- Ta6Zn2AlIn3 [I4mm]: GGA-PBEsol min. optical phonon freq. at Γ (imag. as negative) 57.34 1/cm
- MgHg₂ZnS₄ [P3m1, trigonal]: PET-OMAD-S (machine-learned potential) isotropic shear modulus μ (Hill approximation) 17.25 GPa, E_Hill 47.27 GPa, elastic tensor component C11 82.73 GPa, elastic tensor component C12 51.33 GPa, elastic tensor component C13 44.40 GPa, elastic tensor component C33 102.8 GPa
- HfPt₅Al [P4/mmm, tetragonal]: SevenNet-0 (machine-learned potential) (remark: without LO-TO splitting) highest phonon wavenumber at q = 0 (without LO–TO splitting) 330 1/cm
- ordered Zn₀.₇₅Cd₀.₂₅Te [Amm2, orthorhombic]: PBEsol+D3 (remark: without LO-TO splitting) highest phonon wavenumber at q = 0 (without LO–TO splitting) 205 1/cm
- β-HgS [F4̄3m, cubic], +0.5% uniaxial strain along [001]: PET-MAD-S 1.6+D3(BJ) (machine-learned potential) min. optical phonon freq. at Γ (imag. as negative) 156.6 1/cm
- AsP3Te6 [Cm]: mBJ (remark: doubtful: the gap is so narrow that the bands may be inverted) hole effective mass (harmonic mean over directions) 0.159 m0
- rock-salt CaO [Fm-3m]: HSE06 calculated band gap 5.3 eV; vs measured: band gap 7.0 eV
- Cd2SnGeN4 [I-4]: HSE06 elastic tensor component C13 127.2 GPa, elastic tensor component C33 181.2 GPa, elastic tensor component C44 97.09 GPa, Poisson's ratio ν_H in the Hill approximation 0.310, polycrystalline P-wave velocity 5.854 km/s, v_t (polycrystal) 3.071 km/s
- Mg₂Cd₃SeS₄ [Cm, monoclinic]: r²SCAN min. optical phonon freq. at Γ (imag. as negative) 48.64 1/cm, ε_∞ (isotropic average) 4.813, static refractive index n(0) averaged over directions 2.194
- K2ThBr6 [P-31m], +1% uniaxial strain along [11-20]: r²SCAN+D3(BJ) (remark: without LO-TO splitting) highest phonon wavenumber at q = 0 (without LO–TO splitting) 177 1/cm
- TaPdGe [P6̄m2, hexagonal]: SCAN (remark: doubtful: the cell isn't fully relaxed) density of electronic states g(E) within roughly 0.2 eV on either side of the Fermi level 0.634 states/eV per atom, avg. Fermi velocity v_F 4.476 10⁵ m/s
- Nb₅Ag [P4/mmm, tetragonal], on the lattice of Nb5Cu: HSE06 min. optical phonon freq. at Γ (imag. as negative) 64.11 1/cm